First-principles data

silver tin diselenide (AgSnSe₂) (space group R-3m) by DFT (r2SCAN) → mean atomic volume 23.1 Å3/atom
orthorhombic zinc germanium nitride (space group Pna2₁) by DFT (r2SCAN) → mean atomic volume 11.3 Å3/atom [expt.: volume 11.40 Å³/atom (diffraction)]
FeNiAs₂ (space group P2₁/m) by DFT (r2SCAN) → ρ_calc 7.72 g/cm^3, formation energy ΔEcp relative to the most competing phases 37 meV/atom, cohesion energy 3.94 eV/atom, total DOS at the Fermi energy 0.45 per eV per atom
Cs2InGaH4 (space group Pmma) by hybrid DFT (HSE06) → computed Eg (direct) 0.95 eV
CuNiF₆ (space group P-1) by r²SCAN+U → mean atomic volume 10.8 Å3/atom
V4Co2Ni3Si3 (space group C2) by DFT (r2SCAN) → E_form -0.46 eV/atom
Lu₆PtI₁₀ (space group P-1) by r²SCAN+rVV10 → ρ_calc 6.97 g/cm^3, formation energy ΔEcp relative to the most competing phases -6 meV/atom, cohesion energy 4.23 eV/atom
BaSiO₂Cl₂ (space group P6₃/mmc) by r²SCAN+rVV10 → E_form -2.98 eV/atom
defect chalcopyrite CdIn2Te4 (space group I-4) by HSE06+D3 → computed Eg (direct) 1.73 eV, ρ_calc 6.04 g/cm^3, formation energy ΔEcp relative to the most competing phases -19 meV/atom [expt.: smallest direct gap 1.25 eV (293 K, unpolarized, optical absorption), density 5.88 g/cm³ (tetragonal)]
Li₅Fe₃F₁₂ (space group P1) by r²SCAN+U → mean atomic volume 10.1 Å3/atom
LiBa2As (space group P63/mmc) by DFT (PBE) → site magnetic moment (max.) 0.04 Bohr magnetons, spontaneous magnetization 0.03 T, Fermi-level spin polarization magnitude 33 %, ferromagnetic stabilization energy relative to the lowest competing magnetic order 4.5 meV per magnetic atom
Li₂SiTeO₆ (space group C2) by DFT (r2SCAN) → net magnetization 0.00 μ_B/atom